SnInAg (space group No. 26) by PET-OMat-S (machine-learned potential) → VRH shear modulus G 14.22 GPa, Hill-averaged Young's modulus 39.12 GPa, ν_H 0.376, polycrystalline longitudinal sound velocity 3.025 km/s, polycrystalline transverse sound velocity 1.349 km/s, elastic-constant Debye temperature T_D 156.7 K
FeMnNb (space group No. 74) by MACE-MPA-0 (machine-learned potential) → ΔH_f -0.17 eV per atom
BiSbTe₃ (space group No. 12) by DFT-r2SCAN (remark: doubtful: it includes the strain energy of another functional's geometry) → ΔH_f -0.20 eV per atom
RhRuLa₂Ge₂ (space group No. 115) by DFT-PBEsol → atomic volume 21.2 A^3/atom
As₂Te₂Se (space group No. 71) by TASK → near-Fermi-level density of states (DOS, window half-width ≈ 0.2 eV) 0.408 states/eV per atom
Cd₄Br₅Cl₃ (space group No. 6) by MS1 → harmonic mean of the directional hole effective masses 1.649 m_0
wurtzite magnesium telluride, under +4.5% shear between [112̄0] and [0001] by DFT-PBEsol (remark: without LO-TO splitting) → maximum zone-center phonon frequency (no LO-TO splitting) 261 cm⁻¹
WVZr (space group No. 74) by DFT-r2SCAN → near-Fermi-level density of states (DOS, window half-width ≈ 0.4 eV) 1.185 states/eV per atom, maximum zone-centre phonon frequency ω_max of the modelled cell 305.0 cm⁻¹
ZrGe₅N₈ (space group No. 166) by AM05 → harmonic mean of the directional hole effective masses 0.424 m_0
LaLi₂AgP₂ (space group No. 164), constrained to the NaLi₂LaP₂ lattice by DFT-PBEsol → calculated VBM–CBM gap 0.38 eV
Zr2VRe (space group R-3m) by optB86b-vdW → net magnetization 0.00 μ_B/atom
V₅Si (space group No. 65), at 1.5 GPa by HISS → atomic volume 12.6 A^3/atom
HfSnK₂Te₄ (space group No. 10) by SevenNet-l3i5 (machine-learned potential) → compression modulus 20 GPa
Cr3Si-type PtV₃, (001) in-plane biaxial strain of +0.8% by MS-PBEl → atomic volume 13.8 A^3/atom [experiment: unstrained PtV3 (Pm-3n): volume = 13.95 Å³/atom (diffraction)]
KCs₄F₅ (space group No. 79) by DFT-r2SCAN (remark: without LO-TO splitting) → maximum zone-center phonon frequency (no LO-TO splitting) 196 cm⁻¹
lithium uranate (Li₂UO₄) (space group No. 139) by BLYP → calculated VBM–CBM gap 2.09 eV